DFT results

According to PBE, GaSb2 (Pa-3) has an average volume per atom of 27.1 Å³ per atom. According to PW91, 2H-SiGe has a relative energy E$_{rel}$ (reference: Cm structure) of 5.44 meV/atom. At the PBE level, B1 rubidium fluoride (-3% biaxial strain in (110), no Poisson relaxation) shows a calculated band gap of 5.71 eV. When unstrained RbF (Fm-3m) is measured, the band gap is 10.3 eV. According to WC, L10 iron palladium (at 1.5 GPa) has an electronic density of states near the Fermi level (within about 0.2 eV) of 0.697 states/eV per atom, an average electron speed at the Fermi level of 4.470 10⁵ m/s, a spin polarization around the Fermi energy of -60.97 % and a largest atomic spin magnetic moment of 3.004 Bohr magnetons. When FePd (P4/mmm) at ambient pressure is measured, the ordered moment is 3.01 μB (for Fe, extrapolated from room temperature to 0 K, by neutron diffraction). According to GW (G0W0 from PBE), KH$_2$PO$_3$S (Cm) has a calculated lowest direct band-gap energy E$_{dir}$ of 7.439 eV. According to rigid-ion Morse (force field), rutile GeO2 (P42/mnm) (+1.6% biaxial strain in the (001) plane, other dimensions held) has an E$_{strained}$ − E$_{unstrained}$ of 8.635 meV/atom and an avg. in-plane stress (+ = tension) of 8.737 GPa. According to PBE, YSc$_2$N$_3$ (P$\bar{3}$m1) (remark: doubtful) has a G$_{VRH}$ of 134.3 GPa, an isotropic Young's modulus in the Voigt–Reuss–Hill (VRH) scheme of 322.8 GPa, an elastic stiffness constant C$_{11}$ of 361.2 GPa, an elastic stiffness constant C$_{12}$ of 93.44 GPa, an elastic stiffness constant C$_{13}$ of 85.10 GPa and an elastic stiffness constant C$_{33}$ of 375.5 GPa. According to PBEsol, indium metal (P6$_3$/mmc) (remark: without LO-TO splitting) has a highest Γ-point phonon frequency of 113 1/cm.